Simulation summary

trigonal Cu3Sn [P-3m1], at a pressure of 2 GPa; LDA; N(E) within ~0.2 eV of EF: 0.336 states/eV per atom
trigonal ClHg2P [P3m1]; optB88-vdW; N(E) within ~0.2 eV of EF: 0.170 states/eV per atom; Fermi-surface average of vF: 3.619 10⁵ m/s
orthorhombic GeHf2O8Sn [Immm]; r2SCAN+rVV10; harmonic mean of the directional hole effective masses: 1.626 m0
pyrargyrite (silver orthothioantimonite) [R3c], at a pressure of 1 GPa; PBE; ΔV/V: -4.074 %
trigonal AlCu2InO4 [P-3m1], -1% (10-10) biaxial strain; HSEsol; calculated band gap: 2.1 eV
CuPt-ordered Ga2PAs [R3m]; PBE; wavenumber of the lowest-lying optical phonon at the Brillouin zone centre (negative if imaginary): 69.04 cm⁻¹
Al5GaP6 [P31m]; PET-MAD-S 1.6 (machine-learned potential); ΔHf: -0.7 eV atom⁻¹
hexagonal Cl3P3Pb2Ti2 [P-6m2]; r2SCAN+SOC; ΔHf: -0.7 eV atom⁻¹
B20 cobalt monosilicide [P213]; PET-MAD-S 1.6 (machine-learned potential); VRH shear modulus G: 120.1 GPa; E_Hill: 303.2 GPa; elastic stiffness coefficient c11: 369.4 GPa; elastic stiffness coefficient c12: 134.5 GPa; elastic stiffness coefficient c44: 121.9 GPa; νH: 0.263 [lab value: C11 = 354.3 GPa (single crystal, 6.5 K, sound velocities), C12 = 131.3 GPa (single crystal, 300 K), C44 = 115.9 GPa (single crystal, 300 K)]
monoclinic NbP2Ta [Cc]; PET-MAD-S 1.6+D3(BJ) (machine-learned potential); ΔHf: -1.1 eV atom⁻¹
vacancy-ordered double perovskite rubidium hexachlorostannate(IV) [Fm-3m]; PBEsol; ΔHf: -1.5 eV atom⁻¹ [lab value: formation enthalpy = -1529 kJ/mol (single crystal, 298 K)]
TiCu [R-3m]; SCAN; calculated band gap: 0.0 eV
trigonal Al3CuNiPt [P3m1]; EAM (force field); volume per atom: 14 Å3/atom
orthorhombic CoFe2Ni2Pt3 [Pmm2], +1% (001) biaxial strain; MACE-MPA-0 (machine-learned potential); volume per atom: 13 Å3/atom
tetragonal AlIn3 [I4/mmm]; PBE; N(E) within ~0.2 eV of EF: 0.412 states/eV per atom; Fermi-surface average of vF: 12.10 10⁵ m/s
cubic Mo2NbNi [Fm-3m]; r2SCAN (remark: without LO-TO splitting); highest Γ-point phonon frequency: 232 cm⁻¹